First-principles data

LiAuH2 [R-3m, no. 166] by DFT (PBEsol) => shear modulus (Hill average) 21.87 GPa, Young's modulus (Hill average) 56.18 GPa, elastic constant C11 66.21 GPa, elastic constant C12 32.26 GPa, elastic constant C13 23.05 GPa, elastic constant C33 105.5 GPa
Ta2NbSb [P42/mmc, no. 131] by PET-MAD-S 1.6 (machine-learned potential) => elastic constant C44 65.00 GPa, Poisson's ratio (Hill average) 0.274, longitudinal speed of sound in a polycrystal 4.567 km/s, transverse speed of sound in a polycrystal 2.550 km/s, elastic Debye temperature 320.6 K
Cd2Mg3S3Se2 [Imm2] by PET-OMAD-S (machine-learned potential) => bulk modulus 53 GPa
ordered GaP0.2As0.8 [I-4, no. 82] by HSE06 hybrid DFT => energy of formation -0.47 eV/atom
Cd2Be2S3Se [R3m, no. 160], -1.5% strain along the [1-100] axis, no transverse cell relaxation by r2SCAN meta-GGA => lowest optical phonon at the zone centre (negative if imaginary) 30.27 cm⁻¹, mean electronic relative permittivity 5.482, long-wavelength refractive index (mean over directions) 2.341
La2TaNbS8 [C2] by MS2 (remark: doubtful: it includes the strain energy of another functional's geometry) => energy of formation -1.50 eV/atom
CsLuO2 [P63/mmc], on the lattice of RbLuO2 by HSE06 hybrid DFT => calculated band gap 4.05 eV
LaSbO3 [R3m, no. 160] by DFT (PBEsol) => lowest optical phonon at the zone centre (negative if imaginary) 106.9 cm⁻¹, mean electronic relative permittivity 3.877, long-wavelength refractive index (mean over directions) 1.969, birefringence (extraordinary less ordinary index) -0.075
Ga2Al3P4As [Imm2, no. 44] by GFN1-xTB (tight binding) => bulk modulus 68 GPa
inverse spinel Mg2SnO4 [Imma, no. 74] by r2SCAN meta-GGA => static permittivity 8.1; vs lab value: Mg2SnO4 (alloy, Fd-3m): static permittivity = 7.6 (microwave cavity)
Sc2InGaO6 [P-3m1, no. 164], -2% [0001] uniaxial strain by HSE06 hybrid DFT => mean transverse strain 0.396 %
B19 MoRh [Pmma, no. 51], +1.2% [010] uniaxial strain by DFT (PBEsol) => longest distance from Rh to its first shell of neighbours 2.760 Å, mean transverse strain -0.264 %
GeSi7 [Amm2] by r2SCAN meta-GGA (remark: without LO-TO splitting) => top optical phonon 509 cm-1
Li3PSe4 [Pmn21, no. 31], at p = 6 GPa by evGW0@r2SCAN => calculated band gap 3.59 eV
Ac2SH4 [R-3m, no. 166] by r2SCAN meta-GGA => hole mass (harmonic mean over directions) 0.442 m_e
NaRuF6 [R-3] by AM05 => largest spin moment on one atom 1.960 μB
ZrCo2Sb2 [I4/mmm, no. 139] by SOGGA => net moment 0.21 μB/atom
BaAu2O4 [I41/a, no. 88], +1.2% [001] uniaxial strain by PBE0 => calculated band gap 3.77 eV
TaAs [I41md, no. 109], +1.5% strain along the [001] axis, no transverse cell relaxation by SOGGA11 => lowest optical phonon at the zone centre (negative if imaginary) 113.2 cm⁻¹
Al4SbN3 [Cm, no. 8] by DFT (PBEsol) (remark: doubtful: the cell and its end members may not have kept one structure) => energy of mixing from AlN and AlSb in the P63mc structure 450.1 meV/atom
Rb3Br2Cl [Cmcm, no. 63] by DFT-LDA => hole mass (harmonic mean over directions) 1.599 m_e
NaCdClBr2 [P21/m, no. 11] by DFT (PBEsol) => elastic Debye temperature 141.6 K
MoPt2 [Fd-3m] by r2SCAN meta-GGA => energy of formation 0.17 eV/atom
TaCo [Pm-3m, no. 221], same cell size and shape as VCo by HSE06 hybrid DFT => net moment 0.92 μB/atom